BePdF6 [P2_1/c] was studied in hybrid DFT (HSE06), where its calculated band gap equals 3.59 eV. Within r²SCAN+rVV10, CoInIrS4 [P2_1/m] is found to have a calculated band gap of 1.11 eV. InAlSe2 [I4/mcm] was studied in hybrid DFT (HSE06), where its calculated band gap equals 0.15 eV. Within DFT (r2SCAN), In3WO6 [Ia-3d] is found to have a calculated band gap of 0.00 eV. Within r²SCAN+U, ScCrF6 [Fm-3m] is found to have a calculated band gap of 3.76 eV. Hf2Ag3B3 [P-3m1] was studied in DFT (r2SCAN), where its calculated band gap equals 0.00 eV. Within DFT (r2SCAN), WFe6Si [P4/mmm] is found to have a calculated band gap of 0.00 eV. Within hybrid DFT (HSE06), zinc silicate [Pnma] is found to have a calculated band gap of 4.68 eV. When Zn2SiO4 (willemite, R-3) is measured, the band gap is 5.4 eV. Fe2PdSb6 [P2_1/c] was studied in DFT (r2SCAN), where its calculated band gap equals 0.00 eV. Within r²SCAN+U, CuHfO3 [P63mc] is found to have a calculated band gap of 1.76 eV. Within DFT (r2SCAN), VCrSn [P4/nmm] is found to have a calculated band gap of 0.00 eV. Within r²SCAN+U, Zn3FeO4 [Cmcm] is found to have a calculated band gap of 0.54 eV. Cs3Ge8Bi [Imm2] was studied in r²SCANh, where its calculated band gap equals 1.95 eV. Within hybrid DFT (HSE06), vanadium(V) oxide [Cm] is found to have a calculated band gap of 1.69 eV. When V2O5 (orthorhombic layered (Pmmn)) is measured, the optical gap is 2.3 eV (single crystal, 300 K, transmission EELS). PtSb2S4 [P4/ncc] was studied in r²SCAN+rVV10, where its calculated band gap equals 0.66 eV. SrCaSi [P-62m] was studied in LAK, where its calculated band gap equals 0.18 eV.